Task: estimate the PBEsol result for YAcPdSe2S (Cmcm) (compare: mixture).
Answer: volume calculated with the PBEsol functional 22.65 Å^3/atom and E_f (PBEsol) -1.774 eV atom⁻¹

Experimentally, Li3BN2 (P42/mnm) has a volume of 9.45 Å³/atom (diffraction). Experimentally, Li3BN2 (phase not stated) has a formation enthalpy of -534.5 kJ/mol, or -0.9233 eV/atom (298 K, oxide melt solution calorimetry).
Task: estimate the PBEsol result for lithium nitridoborate (#14) (compare: elements).
Answer: volume calculated with the PBEsol functional 9.19 Å^3/atom and E_f (PBEsol) -0.869 eV atom⁻¹